Computed values

| Formula | Symmetry | System | Method | Remark | Result | experiment |
|---|---|---|---|---|---|---|
| Sn2GeSi5 | R3m | - | r2SCAN | doubtful: the gap is so narrow that the bands may be inverted | conduction-band effective mass 0.29 m₀ | - |
| monoclinic Sn3WS5Se3 | Pm | - | r2SCAN+rVV10 | - | K_0 34 GPa | - |
| orthorhombic intermetallic MgSc2Ta | Cmmm | - | PET-MAD-S 1.6 (machine-learned potential) | - | Voigt–Reuss–Hill shear modulus 38.20 GPa; Young's modulus (Voigt–Reuss–Hill average) 93.88 GPa; ν_H 0.229; isotropic aggregate V_P 4.414 km s⁻¹; transverse wave speed c_T in a polycrystalline solid 2.618 km s⁻¹; elastic-constant Debye temperature T_D 308.1 K | - |
| monoclinic Cd2AgCuBa2S5 | Cm | +2.25% biaxial strain in the (001) plane | r2SCAN | - | volume 24.3 Å³ per atom | - |
| cubic intermetallic TaZrMn4 | F-43m | - | SevenNet-l3i5 (machine-learned potential) | - | isotropic aggregate V_P 4.796 km s⁻¹; transverse wave speed c_T in a polycrystalline solid 1.833 km s⁻¹; elastic-constant Debye temperature T_D 256.9 K | - |
| orthorhombic intermetallic SrCaPt2Al | Imm2 | - | PBEsol | - | density of states N(E) averaged over approximately E_F ± 0.2 eV 0.401 states/eV per atom; Voigt–Reuss–Hill shear modulus 36.70 GPa; Young's modulus (Voigt–Reuss–Hill average) 95.31 GPa; ν_H 0.298; isotropic aggregate V_P 3.942 km s⁻¹; transverse wave speed c_T in a polycrystalline solid 2.112 km s⁻¹ | - |
| rhombohedral GaAlBaB2O7 | R3 | +2.4% uniaxial strain along [11-20], other dimensions held | PBEsol | - | calculated VBM–CBM gap 4.30 eV | - |
| CdI2-type HfSe2 | - | - | PET-OMat-S+D3(BJ) (machine-learned potential) | - | volume 24.3 Å³ per atom | - |
| hexagonal intermetallic LaIr3Pt2 | P6/mmm | - | HSE06 | - | volume 17.9 Å³ per atom | - |
| zinc-blende CdTe | F-43m | +2% uniaxial strain along [001] | PBEsol | without LO-TO splitting | highest optical phonon frequency at Γ 142 cm⁻¹ | unstrained CdTe (F-43m): highest zone-centre phonon = 141 cm⁻¹ (Raman scattering) |
| orthorhombic Zn4CdS4Se | Imm2 | on the lattice of MgZn4S4Se | HISS+SOC | - | calculated minimum direct band gap 3.176 eV | - |
| trigonal strontium magnesium hydride (SrMg2H6) | P-31m | -2.25% biaxial strain in the (11-20) plane | HISS | - | lowest zone-center optical phonon frequency (negative if imaginary) 97.20 cm⁻¹ | - |
| orthorhombic V6B3C | Amm2 | on the lattice of Mo6B3C | HSE12 | - | density of states N(E) averaged over approximately E_F ± 0.2 eV 0.234 states/eV per atom | - |
| rhombohedral lanthanum thallium sulfide (LaTlS2) | R-3m | - | HSE06 | doubtful: it includes the strain energy of another functional's geometry | formation enthalpy -1.67 eV/atom | - |
| LaMn2Ge2N | Cmmm | +2% biaxial strain in the (001) plane | LDA | - | density of states N(E) averaged over approximately E_F ± 0.4 eV 0.786 states/eV per atom; max. atomic spin moment m_s 1.940 Bohr magnetons | - |
| CaMg2WO6 | R3 | - | r2SCAN | doubtful | hole conductivity effective mass (directional harmonic mean) 3.041 m₀ | - |
| NbAu2 | I4/mmm | - | HSE06 | - | density of states N(E) averaged over approximately E_F ± 0.2 eV 0.422 states/eV per atom; mean Fermi speed 5.562 10⁵ m/s | - |
| gamma-CuI | F-43m | at 1 GPa | PBEsol | - | ν_H 0.365; isotropic aggregate V_P 3.543 km s⁻¹; transverse wave speed c_T in a polycrystalline solid 1.634 km s⁻¹; elastic-constant Debye temperature T_D 185.8 K | CuI (F-43m) at ambient pressure: Debye temperature = 180 K; CuI (zincblende, F-43m) at ambient pressure: longitudinal speed of sound = 2.797 km/s (single crystal, 300 K, Hill average of single-crystal constants, ultrasonic pulse) |
| tetragonal intermetallic ZrTi5Zn2In4 | I4mm | - | PET-OMat-S (machine-learned potential) | - | Voigt–Reuss–Hill shear modulus 46.35 GPa; Young's modulus (Voigt–Reuss–Hill average) 119.6 GPa; highest Γ-point phonon frequency of the simulation cell 248.0 cm⁻¹; mixing energy relative to Zr3ZnIn2 and Ti3ZnIn2 in the P4/mmm structure 3.829 meV/atom; ν_H 0.290; isotropic aggregate V_P 4.778 km s⁻¹ | - |
| CaZn3O4 | Amm2 | - | SevenNet-0 (machine-learned potential) | - | lowest zone-center optical phonon frequency (negative if imaginary) 51.03 cm⁻¹ | - |
| PtPb2 | Fm-3m | on the lattice of PtIn2 | PBEsol | without LO-TO splitting | highest optical phonon frequency at Γ 148 cm⁻¹ | - |
| rhombohedral titanium niobium molybdenum carbide (Ti6NbMoC4) | R3m | - | HSE03+SOC | - | volume 12.9 Å³ per atom | - |
| rhombohedral Al2Ga5As4Sb3 | R3m | - | PBEsol | - | K_0 60 GPa | - |
| monoclinic intermetallic Ni5Pt3Al2 | Pm | - | EAM (force field) | - | volume 12.8 Å³ per atom | - |